Calculated properties

Pt2ZnGe2 in P-3m1 (P = 2 GPa) was studied in HSE03, where its computed band gap equals 0.00 eV.
Within PET-MAD-S 1.6 (machine-learned potential), Ir4ZnGa3 in P4/mmm is found to have a lowest optical phonon at the zone centre (negative if imaginary) of 86.66 cm⁻¹.
Within DFT (PBEsol), Sr2LiAgP2 in Pmm2 is found to have a lowest optical phonon at the zone centre (negative if imaginary) of 49.12 cm⁻¹.
NbAg7 in Fm-3m was studied in HISS (remark: without LO-TO splitting), where its top optical phonon equals 177 cm-1.
Hf4ZrBN4 in I4/m was studied in MACE-MPA-0 (machine-learned potential), where its energy of formation equals -1.63 eV/atom.
Li8Cu in I4/mmm was studied in DFT (r2SCAN) (remark: doubtful), where its lattice constant c equals 4.139 Å and its longest distance from Cu to its first shell of neighbours equals 2.822 Å.
Within DFT (PBEsol), Pt in R-3m (biaxially strained by +2% in the (0001) plane) is found to have a density of states within about 0.2 eV of the Fermi level of 1.953 states/eV per atom, a mean Fermi velocity of 3.118 10⁵ m/s and a mean in-plane stress, positive in tension of 5.830 GPa.
epsilon-In2S3 (uniaxially strained by +1.5% along [0001]) was studied in hybrid DFT (HSE06), where its computed smallest direct gap equals 1.633 eV, its hole mass (harmonic mean over directions) equals 0.647 m_e, its energy relative to the unstrained cell equals 1.377 meV/atom and its uniaxial stress, positive in tension equals 1.390 GPa. Experiment gives unstrained In2S3 (β, I41/amd) a smallest direct gap of 2.03 eV (300 K, optical).
MgYPd in P63/mmc was studied in PET-OMat-S (machine-learned potential), where its energy of formation equals -0.61 eV/atom.
La4CoNi3O10 in P-1 was studied in DFT (PBEsol), where its density of states within about 0.4 eV of the Fermi level equals 0.379 states/eV per atom, its spin polarisation near the Fermi level equals -61.34 % and its largest spin moment on one atom equals 1.107 μB.
Within DFT (r2SCAN), La3CuZrS7 in P63 (biaxially strained by +2.4% in the (10-10) plane) is found to have a volume of 24.5 Å³/atom.
Within PBEsol+D3(BJ), GaAlSe2 in P-6m2 (biaxially strained by -2% in the (0001) plane) is found to have a mean electron mass of 0.56 m_e.
C2H6Zn in P21/c was studied in rVV10, where its computed smallest direct gap equals 4.130 eV.
Within GW (G0W0@PBEsol), Na3CaYTe4 in P-43m is found to have a computed smallest direct gap of 3.787 eV.
C4H7BrINTe2 in Cc (P = 6 GPa) was studied in DFT (r2SCAN), where its volume equals 12.9 Å³/atom.
K2PdHg2Cl8 in C2/m (+1.5% biaxial strain in the (100) plane) was studied in DFT (r2SCAN), where its computed smallest direct gap equals 1.987 eV.
Sr2Ta2O7 in Cmc21 (biaxially strained by +1% in the (001) plane) was studied in DFT (r2SCAN), where its longest distance from Sr to its first shell of neighbours equals 2.899 Å and its strain normal to the (001) plane equals -0.655 %.
Ti2FePtCo2Al2 in P-4m2 was studied in DFT (r2SCAN), where its net moment equals 0.25 μB/atom.
Co4Al3Ge in Pmmm (uniaxially strained by -3% along [001]) was studied in WC, where its density of states within about 0.2 eV of the Fermi level equals 0.500 states/eV per atom, its largest spin moment on one atom equals 0.000 μB, its energy relative to the unstrained cell equals 1.547 meV/atom and its uniaxial stress, positive in tension equals -2.336 GPa.
Within DFT (r2SCAN), Cd4HgSe2Te3 in R3m is found to have a computed smallest direct gap of 0.323 eV.
Gd3NbO7 in C2221 was studied in hybrid DFT (HSE06), where its computed band gap equals 4.16 eV.
Within hybrid DFT (HSE06), GaSc3N4 in Imm2 is found to have a computed smallest direct gap of 2.403 eV.
Within DFT (r2SCAN), NaCl-type HgTe (P = 3 GPa) is found to have a volume of 27.0 Å³/atom. Experiment gives HgTe (F-43m) at ambient pressure a volume of 34.01 Å³/atom (diffraction).
Within OFR2, Ag2ZnAlTe4 in Fmm2 (remark: doubtful: it includes the strain energy of another functional's geometry) is found to have an energy relative to the I-4 order of -1.884 meV/atom.